Computed values

- B20 CrSi: LAK mean atomic volume 12.1 Å³/atom [expt.: volume = 12.33 Å³/atom (diffraction)]
- InAs in No. 194: HISS mean atomic volume 22.8 Å³/atom [expt.: InAs (F-43m): volume = 27.79 Å³/atom (diffraction)]
- GaAuBi2 in R3m, at 1.5 GPa: PET-MAD-S 1.6 (machine-learned potential) (remark: without LO-TO splitting) maximum zone-center phonon frequency (no LO-TO splitting) 184 cm^-1
- Ru2CoNi2 in No. 12: HSE06 (remark: doubtful: the cell isn't fully relaxed) magnetic moment per atom 0.92 Bohr magnetons per atom
- CrO in P42/mmc: PBEsol+DMFT (remark: not the ground state) highest long-lived on-site d-electron moment in the paramagnetic (PM) phase 3.760 μB, largest instantaneous d-shell magnetic moment 3.844 μB
- SnBi3 in No. 25: vdW-DF3-opt2 calculated energy gap 0.00 eV
- Al4BP5 in No. 160: PET-OMAD-S (machine-learned potential) VRH shear modulus G 46.35 GPa, isotropic Young's modulus in the Voigt–Reuss–Hill (VRH) scheme 118.7 GPa, C11 149.6 GPa, C12 58.70 GPa, C13 50.75 GPa, C33 195.6 GPa
- ordered CsKCdTe1.5Se0.5 in No. 5: PET-OMAD-S (machine-learned potential) ΔH_f -0.72 eV atom⁻¹